Simulation summary

| crystal | symmetry | system | lab value | functional | remark | result |
|---|---|---|---|---|---|---|
| tetragonal CuO2Sn | P4mm | - | - | PBE+D3(BJ) | - | bulk modulus 40 GPa |
| BAs | - | sheet | - | LDA | - | CBM depth below vacuum 4.38 eV |
| trigonal C4GeSi4Sn | P3m1 | (11-20) biaxial strain, ε = +0.8% | - | LDA | - | electronic density of states near the Fermi level (within about 0.2 eV) 0.146 states/eV per atom |
| α-silver(II) fluoride | Pbca | -3% uniaxial deformation along [100] | AgF2 (Pbca): a = 5.101, b = 5.568, c = 5.831 Å (diffraction, on the paper's own axes) | r²SCAN+D3(BJ) | doubtful | c-axis length 5.655 angstrom; mean transverse strain ε_trans 1.300 % |
| monoclinic MgO3SnZn | Cm | P = 8 GPa | - | GGA-PBEsol | - | average volume per atom 12.9 Å^3/atom |
| AgCuIn | I4mm | - | - | GGA-PBEsol | - | lowest zone-centre optic mode frequency (negative when imaginary) 113.2 1/cm |
| ZrGa3 | I4/mmm | on the lattice of TaGa3 | - | GGA-PBEsol | - | calculated band gap E_g 0.00 eV |
| trigonal BInSb2 | P3m1 | P = 4.5 GPa | - | r²SCAN+SOC | - | electronic density of states near the Fermi level (within about 0.2 eV) 0.208 states/eV per atom; mean Fermi speed 5.069 10⁵ m/s |
| tetragonal gadolinium antimonide | I4/mmm | - | - | r²SCAN | - | electronic density of states near the Fermi level (within about 0.4 eV) 0.126 states/eV per atom; maximum atom-resolved spin moment 6.803 μ_B |
| trigonal CMoNTi | P3m1 | (10-10) biaxial strain, ε = -1.2% | - | GGA-PBEsol | - | calculated band gap E_g 0.00 eV |
| B2 CuTi | - | initialized in the CsCl-type phase | - | revPBE | - | electronic density of states near the Fermi level (within about 0.2 eV) 1.932 states/eV per atom; mean Fermi speed 1.916 10⁵ m/s |
| hexagonal tungsten disilicide | - | - | WSi2 (I4/mmm): bulk modulus = 222 GPa | GGA-PBEsol | - | bulk modulus 235 GPa |
| wurtzite gallium nitride | P63mc | - | band gap = 3.44 eV (wurtzite, 300 K) | PBE+D3 | - | calculated band gap E_g 1.96 eV |
| trigonal Mo2W | P-3m1 | (0001) biaxial strain, ε = +0.5% | - | GGA-PBEsol | without LO-TO splitting | highest phonon wavenumber at q = 0 (without LO–TO splitting) 237 1/cm |
| PbFBr | P4/nmm | - | - | SCAN | - | direction-averaged hole mass m_h (harmonic mean) 1.281 m₀ |
| rock-salt lanthanum monoselenide | Fm-3m | - | a = 6.066 Å (NaCl type) | GGA-PBEsol | - | density ρ 6.634 g/cc; average nearest-neighbor distance 3.010 angstrom; unit-cell edge length a 6.020 angstrom; average nearest-neighbor distance at the 6-coordinate Se site 3.010 angstrom |
| TaMo3S5Se3 | P3m1 | - | - | LDA | - | calculated band gap E_g 0.00 eV |
| L12 GeNi3 | - | - | - | AM05 | - | mean Fermi speed 1.620 10⁵ m/s |
| cubic FeNi2Ru | Fm-3m | - | - | LDA | not the ground state; doubtful | enthalpy of formation 0.28 eV per atom |
| trigonal AlInPSb | P3m1 | (10-10) biaxial strain, ε = +2% | - | PET-OMat-S (machine-learned potential) | - | average volume per atom 28.6 Å^3/atom |
| monoclinic ordered GeS0.5Te0.5 | Cm | (001) biaxial strain, ε = -1% | - | GGA-PBEsol | - | average volume per atom 22.4 Å^3/atom |
| tetragonal CdS4Sn3 | P4mm | P = 6 GPa | - | GGA-PBEsol | - | electronic density of states near the Fermi level (within about 0.2 eV) 0.262 states/eV per atom |
| cubic Ga2LiPd | Fm-3m | P = 5 GPa | - | GGA-PBEsol | - | lowest zone-centre optic mode frequency (negative when imaginary) 166.7 1/cm |
| cubic B6CdCo22 | Fm-3m | - | - | GGA-PBE | - | unit-cell edge length a 10.50 angstrom |